First-principles data

formula; space group; case; theory; remark; result; experiment
FeNbO4 (iron orthoniobate); Cmmm, No. 65; biaxial ε_∥ = -2%, (001) plane; DFT-PBEsol; not the ground state; volume per atom 10.7 Å3/atom; unstrained FeNbO4 (P2/c): volume = 10.82 Å³/atom (diffraction)
wurtzite magnesia; -; -; DFT-PBE; -; "lattice parameter a 3.312 Å; unit-cell parameter c 5.113 Å; theoretical density 2.756 g/cm3; mean nearest-neighbour distance 1.990 Å; shortest O–neighbor distance in the first coordination shell 1.990 Å; longest O–X distance (X = first-shell neighbor) 2.005 Å"; MgO (periclase, Fm-3m): density = 3.56 g/cm³
HfMo3N4; P2/m, No. 10; -; DFT-PBE; -; formation energy from the elements -0.66 eV per atom; -
Fe2P-type Pd2Ge; -; biaxial ε_∥ = +3%, (0001) plane; DFT-PBEsol; -; out-of-plane strain normal to (0001) -5.595 %; -
MgH4ZnO4; P2/m, No. 10; biaxial ε_∥ = -1.2%, (100) plane; PBE+D3(BJ); -; "lattice parameter a 4.599 Å; lattice constant b 3.145 Å; unit-cell parameter c 5.442 Å; theoretical density 3.327 g/cm3; mean nearest-neighbour distance 1.197 Å; shortest H–neighbor distance in the first coordination shell 0.972 Å"; -
W2NbGeSi5; I4mm, No. 107; -; PET-MAD-S 1.6 (machine-learned potential); -; bulk modulus K 183 GPa; -
NbMoS4; P-3m1, No. 164; biaxial ε_∥ = -0.8%, (0001) plane; r²SCAN+D3(BJ); doubtful: the average over energy may be far from the value at the Fermi level itself, and can even change the other way; electronic density of states near the Fermi level (within about 0.4 eV) 0.338 states/eV per atom; -
Mo2VWS8; P-6m2, No. 187; -; PBE+D3(BJ); -; net spin moment 0.06 μB/atom; -
La2YLuO6; Pm, No. 6; uniaxial strain ε = -1% along [001]; DFT-PBE; -; "lattice parameter a 6.069 Å; lattice constant b 3.892 Å; unit-cell parameter c 6.390 Å; theoretical density 7.023 g/cm3; mean nearest-neighbour distance 2.274 Å; shortest La–neighbor distance in the first coordination shell 2.334 Å"; -
In5Al2PAs6; Imm2, No. 44; -; DFT (LDA); doubtful: it includes the strain energy of another functional's geometry; formation energy from the elements -0.27 eV per atom; -
CdSnF6; R-3, No. 148; biaxial ε_∥ = +4.5%, (0001) plane; DFT-PBE; -; volume per atom 18.0 Å3/atom; unstrained CdSnF6 (R-3): volume = 15.06 Å³/atom (diffraction)
cubic boron arsenide; F-43m, No. 216; biaxial ε_∥ = -2.4%, (001) plane; DFT-PBE; -; calculated energy band gap 0.90 eV; unstrained BAs (zincblende, F-43m): band gap = 1.83 eV (single crystal, UV-Vis transmission)
beta-germanium(IV) nitride; P63/m, No. 176; +1.6% axial strain along [0001] at fixed cross-section; DFT (LDA); -; calculated energy band gap 1.66 eV; -
CsBrF; I4/mmm, No. 139; -; DFT (LDA); -; formation energy from the elements -2.11 eV per atom; -
W2Mo2S7Se; Pm, No. 6; biaxial ε_∥ = -0.5%, (001) plane; MACE-MPA-0+D3(BJ) (machine-learned potential); -; volume per atom 17.9 Å3/atom; -
4H-silicon carbide; -; P63mc (form 2) before relaxation; Tersoff (force field); -; volume per atom 10.1 Å3/atom; SiC (R3m): volume = 10.36 Å³/atom (diffraction)